At the PET-OMat-S (machine-learned potential) level, Cr3W6Ta2 [C2/m] shows an average volume per atom of 15.4 Å³ per atom.

According to hybrid DFT (HSE06), Al$_2$InN$_2$As [No. 156] (remark: doubtful: it includes the strain energy of another functional's geometry) has an E$_{form}$ of -0.39 eV per atom.

At the PBE+U level, Sr3CdV4O12 [P4/mmm] shows an average volume per atom of 11.9 Å³ per atom.

According to GLLB-SC, As2Se3 [C2/m] (at 1.5 GPa) (remark: doubtful) has a hole effective mass (harmonic mean over directions) of 0.348 m_e.

At the BEEF-vdW level, Be$_4$RbAs$_3$ [No. 123] shows an E$_{form}$ of -0.22 eV per atom.

Experiment gives unstrained SnCdCu2Te4 (I-42m) a = 6.2 Å. Experiment gives unstrained SnCdCu2Te4 (stannite, I-42m) a density of 6.127 g/cm³ (300 K, X-ray). At the DFT (r2SCAN) level, SnCdCu$_2$Te$_4$ [No. 121] (uniaxial strain ∥ [110]: +1%) shows a lattice parameter a of 6.287 angstrom, a c lattice constant of 12.30 angstrom, a D$_{calc}$ of 5.934 g/cc, a nearest-neighbor distance averaged over all atoms of 2.648 angstrom, a smallest first-neighbour distance of tellurium of 2.587 angstrom and a longest center-to-vertex distance in the Te coordination polyhedron of 2.848 angstrom.

According to SevenNet-0 (machine-learned potential), NbScSnBaO$_6$ [No. 160] has a frequency of the lowest Γ-point optical mode (negative values denote imaginary frequencies) of 38.55 cm^-1.

At the DFT (r2SCAN) level, Rb2GeClBr3 [Immm] (on the lattice of Cs2GeClBr3) shows a nearest-neighbor distance averaged over all atoms of 3.003 angstrom and a mean Rb-site bond distance (CN = 9) of 3.747 angstrom.

According to r2SCAN+SOC, Sc$_3$Y$_3$C$_2$ [No. 12] (C2/m-type order, 50% pairs of dissimilar atoms) has an average volume per atom of 22.8 Å³ per atom.

According to BEEF-vdW, Pd$_{10}$MoV [No. 12] has a DOS near E$_F$ (about ±0.4 eV) of 1.073 states/eV per atom, a spin polarization around the Fermi energy of 16.85 % and a maximum local spin moment of 1.362 μB.

According to DFT-PBEsol, RuNi2Ga [P4/mmm] (on the lattice of FeNi2Ga) (remark: doubtful) has a maximum local spin moment of 0.001 μB.

At the DFT (r2SCAN) level, Mo$_3$Ti$_4$ [No. 8] shows a smallest first-neighbour distance of molybdenum of 2.583 angstrom and a longest center-to-vertex distance in the Mo coordination polyhedron of 3.358 angstrom.

At the DFT (r2SCAN) level, Mn3AuN [P-4m2] (+3% biaxial strain in the (110) plane) (remark: doubtful: two programs disagree under PBEsol) shows an energy relative to the unstrained structure of 16.70 meV per atom.

According to MS2, Sc$_2$Ba$_2$O$_5$ [No. 123] (at a pressure of 3 GPa) has a CBM effective mass of 0.71 m_e.

According to PET-OMAD-S (machine-learned potential), Bi$_3$Sb$_2$Se$_2$ [No. 12] has an E$_{form}$ of -0.11 eV per atom.

According to hybrid DFT (HSE06), Nb$_2$AuCuAg$_4$Te$_8$ [No. 119] has a calculated VBM–CBM gap of 1.65 eV.